Computed values

Hg2S2Te3Zn3 (Imm2), (010) surface plane, 4.2 Å slab; HSE06; theoretical band gap 1.84 eV
Sc2AuAl3 (P63/mmc); HSE06; theoretical band gap 0.00 eV
delafossite silver indium oxide (R-3m); GW (G0W0@HSE06); theoretical band gap 2.13 eV; vs measured: band gap = 2.1 eV (3-layer polytype, powder, diffuse reflectance)
Rb2SbF5 (Cmcm), (001) surface, 16.9 Å film; HSE06; theoretical band gap 5.35 eV
rubidium potassium molybdenum selenide RbK2MoSe4 (I-42m); PBEsol; theoretical band gap 0.00 eV
Pd-Cu compound PdCu2 (I4/mmm); vdW-DF-cx; theoretical band gap 0.00 eV
BiCaO6Sb (P312); evGW0@r2SCAN; theoretical band gap 4.03 eV
Zr4AsSe2S3 (C2/m); HSE12s; theoretical band gap 0.00 eV
AlAs3Ga2In3Sb3 (P31m); PBE0; theoretical band gap 1.19 eV
gallium lead bromide Ga2PbBr6 (R3); HSE06+D3(BJ); theoretical band gap 3.41 eV
hafnium titanium germanide HfTiGe4 (C2/m); LDA; theoretical band gap 0.00 eV
yttrium gold silicide YAuSi, (001) slab, around 12 Å in thickness, indices relative to the ordered structure's axes; WC; theoretical band gap 0.00 eV
CdInPSe, (11-20) slab, roughly 8 angstroms thick, using the ordered phase's crystallographic axes, outermost phosphorus atoms replaced by antimony; HISS; theoretical band gap 2.27 eV
Ag2MgS4Si (I-42m), (100) surface plane, 5.5 Å slab; HSE06; theoretical band gap 3.46 eV
As2Ga3InN2 (R3m), (11-20) surface plane, 9.1 Å slab; HSE12s+SOC; theoretical band gap 0.47 eV
CoIn8 (P-62m), (10-10) surface, 20.2 Å film; HSE06; theoretical band gap 0.00 eV
tantalum ruthenium silicide TaRu5Si4 (P4/mmm), (110) surface plane, 8.2 Å slab; HSE06; theoretical band gap 0.00 eV
Ti-Ta-In compound Ti3TaIn2 (P-3m1), (10-10) surface plane, 12.1 Å slab; HISS; theoretical band gap 0.00 eV
MnRh6CdIn4 (Cmmm); PBEsol+DMFT; theoretical band gap 0.00 eV
rubidium manganese bromide Rb3Mn2Br7 (I4/mmm), (100) surface plane, 7.9 Å slab; HLE16 (remark: not the ground state); theoretical band gap 2.40 eV
Y-Pd-Au-In compound YPdAuIn (F-43m), (110) surface plane, 4.8 Å slab; HSE06; theoretical band gap 0.00 eV
Cr-Ir compound CrIr3 (Pm-3m), (311) surface plane, 6.8 Å slab; PBEsol; theoretical band gap 0.00 eV
Ba-Ag compound Ba2Ag (I4/mmm), (100) surface plane, 12.2 Å slab; N12; theoretical band gap 0.00 eV
Bi2SSe2 (Pnma), (010) surface plane, 8.1 Å slab; r2SCAN+D3(BJ)-ATM; theoretical band gap 1.91 eV